Calculated properties

Q: What does PBEsol give for hexagonal RePt5 (space group No. 189)?
A: The volume is 14.9 Å³/atom.

Q: What does PET-OMat-S+D3(BJ) (machine-learned potential) give for orthorhombic Cu2BiScSe4 (space group No. 38)?
A: The volume is 24.3 Å³/atom.

Task: estimate the MACE-MPA-0 (machine-learned potential) result for rhombohedral CoLa2MnO6.
Answer: volume 12.3 Å³/atom

Task: estimate the PBEsol result for orthorhombic ScZr2Au3Al3 (space group No. 38) ((001) in-plane biaxial strain of -1%).
Answer: density of states within about 0.2 eV of the Fermi level 0.393 states/eV per atom, energy relative to the unstrained cell 2.512 meV/atom and mean in-plane stress, positive in tension -2.257 GPa

Task: estimate the PBEsol+DMFT result for hexagonal Ti4AlC2S (space group No. 187).
Answer: largest lasting moment of a d shell in the paramagnet 0.060 μB, largest instantaneous moment of a d shell 1.552 μB and mass enhancement of the quasiparticles 1.113

Q: What does r2SCAN+D3(BJ) give for orthorhombic bromine (space group No. 71)?
A: The volume is 29.6 Å³/atom.
Experimentally, Br (Cmce) has a volume of 33.99 Å³/atom (250 K, diffraction).

Task: estimate the rSCAN result for tetragonal K3Au2Br5 (space group No. 139).
Answer: hole mass (harmonic mean over directions) 1.787 m_e

Q: What does r2SCAN give for orthorhombic Cs2Rh2NiS4 (space group No. 63)?
A: The net moment is 0.22 μB/atom.